DFT results

Q: What does DFT-r2SCAN give for pyrite-type LiO$_{2}$?
A: The lattice constant a is 4.771 Å, the density is 2.382 g/cm3 and the avg. NN distance r$_{NN}$ is 1.585 Å.

Q: What does AM05 give for BaPbCl$_{4}$ in P4/mmm?
A: The volume is 30.5 Å3/atom.

Q: What does DFT-PBEsol give for Ag$_{12}$CuIn$_{3}$ in P4/mmm (+1.2% [110] uniaxial strain) (remark: doubtful)?
A: The E$_{strain}$ is 0.810 meV atom⁻¹.

Task: estimate the r²SCAN+D3(BJ) result for SiH$_{8}$ in I$\bar{4}$m2.
Answer: volume 11.1 Å3/atom

Q: What does PBEsol+SOC give for UPb in I41/amd?
A: The net magnetic moment μ is 1.27 Bohr magnetons per atom.

Q: What does vdW-DF-C09 give for Pb$_{3}$SeTe$_{2}$ in P$\bar{3}$m1?
A: The volume is 32.3 Å3/atom.

Task: estimate the vdW-DF-cx result for ZnLa$_{2}$MnO$_{6}$ in R$\bar{3}$.
Answer: net magnetic moment μ 0.30 Bohr magnetons per atom

Task: estimate the RPA@r²SCAN result for In$_{2}$B$_{2}$P$_{3}$As in P3m1.
Answer: formation energy per atom 0.01 eV atom⁻¹

Task: estimate the DFT-r2SCAN result for BaTiBi$_{2}$ in Cmcm.
Answer: calculated band gap 0.00 eV

Q: What does HLE17 give for Mg5ZnSe3Te3 in P3m1 (+0.75% biaxial strain in the (11-20) plane)?
A: The hole conductivity effective mass (directional harmonic mean) is 0.600 m_e.

Task: estimate the DFT (LDA) result for Ti$_{3}$Pd$_{3}$GeSi$_{2}$ in Imm2.
Answer: hole conductivity effective mass (directional harmonic mean) 0.909 m_e

Q: What does DFT-r2SCAN give for CdHg$_{2}$Zn$_{2}$Te$_{5}$ in R3m?
A: The calculated smallest direct gap is 0.344 eV.

Task: estimate the PBEsol+DMFT result for Mg$_{2}$Zr$_{2}$Mn in I4/mmm.
Answer: largest paramagnetic-state d-shell local moment at long times 0.266 μ_B, max. instantaneous d moment 1.857 μ_B and mass enhancement m*/m 1.108

Task: estimate the DFT-HSE06 result for TiVCSi in P$\bar{3}$m1.
Answer: second-order elastic constant C$_{33}$ 389.5 GPa, second-order elastic constant C$_{44}$ 191.2 GPa, Voigt-Reuss-Hill Poisson ratio ν$_{VRH}$ 0.223, longitudinal wave velocity of the polycrystalline aggregate 8.976 km/s, speed of sound (shear waves, polycrystal) 5.357 km/s and Debye temperature from elastic wave velocities 775.9 K

Q: What does DFT-HSE06 give for La$_{2}$Zr$_{2}$O$_{7}$ in C2/m ((001) in-plane biaxial strain of -3%)?
A: The calculated band gap is 5.78 eV.

Task: estimate the SevenNet-l3i5+D3(BJ) (machine-learned potential) result for ferroelectric orthorhombic HfO$_{2}$ ([010], [001] shear strain component = +2.25%).
Answer: E$_{strain}$ 1.453 meV atom⁻¹ and shear stress component 1.868 GPa

Task: estimate the DFT-PBEsol result for FeCo3Pd in P-1 (P-1 order with 62% unlike pairs).
Answer: average DOS within approximately ±0.4 eV of the Fermi level 1.055 states/eV per atom, spin polarization near E$_{F}$ -56.53 %, maximum local spin moment 2.695 μ_B and energy per atom referenced to the Cm atomic arrangement -8.776 meV atom⁻¹

Q: What does DFT-r2SCAN give for BaWO$_{3}$ in Pm$\bar{3}$m?
A: The formation energy per atom is -2.59 eV atom⁻¹.

Task: estimate the DFT-r2SCAN result for SrCaPb$_{2}$Te$_{4}$ in Imma (Imma ordering, 46% unlike pairs).
Answer: formation energy per atom -1.22 eV atom⁻¹

Q: What does DFT (LDA) give for TaNbMoS$_{6}$ in Cm (remark: doubtful: it includes the strain energy of another functional's geometry)?
A: The formation energy per atom is -1.10 eV atom⁻¹.

Q: What does revTPSS give for HfTi$_{3}$Se$_{8}$ in C2/m (at p = 1 GPa)?
A: The average DOS within approximately ±0.4 eV of the Fermi level is 0.260 states/eV per atom.

Task: estimate the AM05 result for BaCu$_{2}$TiS$_{4}$ in I222 (at p = 1.5 GPa).
Answer: effective mass of electrons 0.74 m_e

Q: What does DFT (LDA) give for In$_{3}$S$_{4}$ in C2/m?
A: The volume is 22.1 Å3/atom.
Experiment gives In3S4 (Fd-3m) a volume of 22.02 Å³/atom (diffraction).

Q: What does PET-OMat-S (machine-learned potential) give for TiMnPd$_{6}$ in P4/mmm?
A: The K$_{0}$ is 155 GPa.

Task: estimate the DFT-r2SCAN result for SrAlBr$_{6}$ in Fm$\bar{3}$m.
Answer: density 2.979 g/cm3, avg. NN distance r$_{NN}$ 2.543 Å, lattice constant a 10.98 Å and mean distance d$_{avg}$ of the 6 nearest atoms from the Sr site 3.015 Å

Task: estimate the DFT-HSE06 result for Co$_{2}$Cu$_{2}$Ni in P$\bar{1}$ (P$\bar{1}$ ordering, 61% unlike pairs).
Answer: calculated band gap 0.00 eV

Task: estimate the DFT-PBEsol result for MgCd$_{2}$SSe$_{2}$ in Imm2.
Answer: effective mass of electrons 0.11 m_e

Q: What does rVV10 give for C3H20N4S10 in Fmm2 (at 1 GPa)?
A: The volume is 12.8 Å3/atom.

Task: estimate the DFT-PBEsol result for CoCu$_{2}$Al$_{4}$ in C2/m (under biaxial strain of +3% in the (001) plane, other dimensions fixed).
Answer: average DOS within approximately ±0.2 eV of the Fermi level 0.552 states/eV per atom, E$_{strain}$ 20.32 meV atom⁻¹ and average in-plane stress (tensile positive) 7.454 GPa

Q: What does SevenNet-0 (machine-learned potential) give for MnFe$_{6}$Ge in P$\bar{6}$m2 (+3.6% [11$\bar{2}$0] uniaxial strain, lateral dimensions fixed)?
A: The E$_{strain}$ is -9.830 meV atom⁻¹ and the uniaxial stress (+ tensile, − compressive) is 4.080 GPa.

Q: What does DFT-r2SCAN give for RhCo$_{2}$Pt$_{2}$Al$_{5}$ in P4/mmm?
A: The volume is 13.0 Å3/atom.

Q: What does optB88-vdW give for InGaSeTe in P-6m2?
A: The formation energy per atom is -0.42 eV atom⁻¹.